Formula; Symmetry; Case; Method; Remark; Volume [Å³/atom]; measured
GaAuCaSr; R3m, rhombohedral; -; r²SCAN+rVV10; -; 32; -
Ga₄V₃Ta; Cm, monoclinic; -; DFT (r2SCAN); -; 15; -
ordered Cd₀.₇₅Hg₀.₂₅Se₀.₇₅Te₀.₂₅; Cm, monoclinic; -; r²SCAN+D3(BJ)-ATM; -; 30; -
Pt₂ZrSSe₅; P3m1, trigonal; +0.75% [0001] uniaxial strain; GFN1-xTB (tight binding); doubtful: it relaxed to a cell whose proportions differ from the given one's by over 8%; 20; -
Au₃Ni; P4/mmm, tetragonal; -; DFT-PBEsol; -; 15; -
Ta2Si; P-3m1; -3% biaxial strain in the (10-10) plane; MACE-MPA-0 (machine-learned potential); -; 17; -
Al₉Pt₂Sr; P6/mmm, hexagonal; -; rMS-RPBEl; -; 20; -
B2 MgSc; Pm-3m; -; hybrid DFT (HSE06); -; 23; -
Cu₃Ir₂Pt; P6̄m2, hexagonal; (0001) biaxial strain, ε = +2.25%; MACE-MPA-0 (machine-learned potential); -; 14; -
HfTe; P6̄m2, hexagonal; at 8 GPa; DFT (LDA); -; 21; -
Ag₂GeSe₂Te; Cmc2₁, orthorhombic; -; DFT-PBEsol; -; 27; -
Al₃Ru₄Mo; P4/mmm, tetragonal; -; SCAN; -; 13; -
RhTi; P2/m, monoclinic; -; hybrid DFT (HSE06); -; 15; RhTi (P4/mmm): volume = 14.95 Å³/atom (diffraction)
CdYLa₂; P4/mmm, tetragonal; -; HSE12+SOC; -; 32; -
CaScCu2Ge2; P-3m1; -; LAK; -; 19; -
CoPS; Pmn2₁, orthorhombic; +2% [100] uniaxial strain; MS-PBEl; -; 14; -